compound; space group; system; observed; functional; remark; result
tetragonal Cd4HgO5; No. 87; (110) facet, terminated by a half layer of HgO, with CdO beneath; -; DFT-r2SCAN; -; work function 5.06 eV
monoclinic HfO2; P21/c; Ca on Hf's site; -; DFT-HSE06; -; "metastable transition level above valence band (-1/-2) 0.89 eV; metastable transition level below conduction band (-1/-2) 4.80 eV"
orthorhombic Si2N2O (disilicon dinitride oxide); No. 36; hydrogen-vacancy pair (H_i–V_N); -; PBE0; "v_N–H_i(0) can rearrange into a lower defect; v_N–H_i can rearrange into a lower defect"; "transition level above valence band (+2/0) 2.19 eV; transition level above valence band (0/-2) 5.44 eV"
rhombohedral CoBO3; No. 167; oxygen monovacancy, in equilibrium with the phases into which the crystal would decompose; -; r²SCAN with HSE06 band edges; -; formation energy with Fermi level in mid gap 3.57 eV
orthorhombic PtSrBa2; No. 52; (011) facet, Ba-terminated, with Ba and Pt beneath and, on the other side, Sr-terminated, with Ba beneath; -; DFT-r2SCAN; -; "mean surface energy 0.36 J/m²; mean tensile surface stress averaged over directions 0.1 N/m"
G-phase Co16Ta6Si7; -; (100) facet, terminated by 4 Si, with Ta beneath; -; DFT-r2SCAN; -; work function 4.54 eV
3R-silver indium oxide; -; -; volume 14.63 Å³/atom (diffraction); DFT-r2SCAN; -; volume 14.8 Å³ per atom
Heusler AlVFe2; -; (110) facet, AlVFe2-terminated, with AlVFe2 beneath, from the bulk band edges; -; DFT-HSE06; -; ionization potential 5.36 eV
trigonal In2Sc4O9; No. 165; interstitial oxygen; -; r²SCAN with HSE06 band edges; -; "zero phonon line (electron capture at charge -1) 2.84 eV; relaxation energy (electron capture at charge -1) 1.70 eV; emission peak if radiative (electron capture at charge -1) 1.14 eV; emission width at 300 K (electron capture at charge -1) 0.86 eV"
Cu3Au-type PtNi3; -; (111) facet, PtNi3-terminated, with PtNi3 beneath; -; DFT-r2SCAN; -; surface energy 1.86 J/m²
tetragonal Al2CaTe4; No. 125; interstitial aluminum, in the growth that favours it most; -; r²SCAN+rVV10 with HSE06 band edges; further charges may be stable; formation energy with Fermi level in mid gap 1.42 eV
hexagonal CsCdBr3 (cesium cadmium bromide); No. 194; silver at the cadmium position; -; r²SCAN+rVV10 with HSE06 band edges; -; "transition level above valence band (+1/0) 0.58 eV; transition level below conduction band (+1/0) 3.54 eV; transition level above valence band (0/-1) 1.36 eV; transition level below conduction band (0/-1) 2.76 eV"
cubic Al3Mn2; No. 213; dilute Ru solute; -; DFT-r2SCAN; "it replaces Mn; with a chemical potential of -0.49 eV for the replaced atom"; heat of solution from its element -1.35 eV
tetragonal AuPt2Sc3; No. 123; (001) facet, terminated by a half layer of Au, with Sc beneath; -; DFT-r2SCAN; -; work function 4.30 eV
rhombohedral AlGaP2; No. 160; phosphorus monovacancy, site 3a at 0 0 0.62; -; r²SCAN with HSE06 band edges; further charges may be stable; "transition level above valence band (-1/-2) 2.11 eV; transition level below conduction band (-1/-2) 0.15 eV"
tetragonal FeMnCaP2; No. 119; (001) facet, terminated by a half layer of Ca, with P beneath; -; DFT-r2SCAN; -; tensile surface stress averaged over directions 0.4 N/m